{"compound": "CoCrS₂Br₂", "system": "nanosheet", "method": "r2SCAN meta-GGA", "net magnetization [μB/atom]": 0.50}
{"compound": "AlAs", "space_group": "I4/mmm", "method": "DFT (PBEsol)", "atomic volume [Å³ per atom]": 18.2, "experimental value": "AlAs (F-43m): volume = 22.67 Å³/atom (diffraction)"}
{"compound": "Cd₅Cu₃", "space_group": "I4mm", "method": "r2SCAN meta-GGA", "volumetric mass density [g/cm³]": 9.134, "mean nearest-neighbour (NN) spacing [Å]": 2.700, "lattice parameter a [Å]": 4.463, "lattice constant c [Å]": 13.74, "⟨dNN⟩ (Cd site, 12-fold coordination) [Å]": 2.977}
{"compound": "Cd₂HfTiO₆", "space_group": "R3", "system": "+3% uniaxial strain along [0001], other dimensions held", "method": "DFT (PBEsol)", "remark": "doubtful", "harmonic mean of the directional hole effective masses [m₀]": 1.721}
{"compound": "GaAl₃P₂Sb₂", "space_group": "Cm", "system": "+2% biaxial strain in the (001) plane", "method": "HLE17", "theoretical electronic band gap [eV]": 0.67}
{"compound": "InFeRh₄Al₂", "space_group": "P4/mmm", "method": "N12", "remark": "not the ground state", "formation enthalpy [eV atom⁻¹]": -0.61}
{"compound": "Co2Ru2NiAg", "space_group": "Amm2", "method": "SevenNet-0 (machine-learned potential)", "arithmetic mean of the Voigt and Reuss shear moduli [GPa]": 38.66, "Young's modulus E in the Hill approximation [GPa]": 108.6, "Poisson's ratio (Hill)": 0.405, "isotropic aggregate VP [km/s]": 4.913, "transverse sound velocity vt of the polycrystalline aggregate [km/s]": 1.965, "θD from the mean sound velocity [K]": 278.7}
{"compound": "PdS", "space_group": "P6₃/mmc", "system": "+2% biaxial strain in the (0001) plane", "method": "DFT-LDA", "DOS within ~0.2 eV of EF [states/eV per atom]": 0.519, "strain energy [meV/atom]": 6.716, "average of the two in-plane principal stresses (tension taken as positive) [GPa]": 3.776}
{"compound": "Cs5AgO2Te", "space_group": "P4/mmm", "method": "MACE-MPA-0 (machine-learned potential)", "bulk elastic modulus [GPa]": 19}
{"compound": "CCl₃F₃Sn", "space_group": "C2/m", "method": "BEEF-vdW", "remark": "doubtful: it includes the strain energy of another functional's geometry", "formation enthalpy [eV atom⁻¹]": -1.28}
{"compound": "Mn₅Ga₂Pb", "space_group": "I4̄m2", "method": "DFT (PBEsol)", "remark": "not the ground state", "formation enthalpy [eV atom⁻¹]": 0.23}
{"compound": "AuPbBi", "space_group": "P3m1", "system": "+2% biaxial strain in the (0001) plane, other dimensions held", "method": "r2SCAN meta-GGA", "remark": "doubtful", "strain energy [meV/atom]": 3.579}
{"compound": "Ba2Ag4Sn3P", "space_group": "P-4m2", "method": "r2SCAN meta-GGA", "formation enthalpy [eV atom⁻¹]": -0.37}
{"compound": "WTi2IrO8", "space_group": "Cmm2", "system": "+0.75% uniaxial strain along [001]", "method": "r2SCAN meta-GGA", "DOS within ~0.4 eV of EF [states/eV per atom]": 0.239, "strain energy [meV/atom]": 0.457, "uniaxial stress (tension positive) [GPa]": 1.886}
{"compound": "AsTe", "space_group": "Fm3̄m", "method": "HSE06 hybrid DFT", "theoretical electronic band gap [eV]": 0.00}
{"compound": "BeZn₂SeTe₂", "space_group": "Imm2", "method": "DFT (PBEsol)", "formation enthalpy [eV atom⁻¹]": -0.45}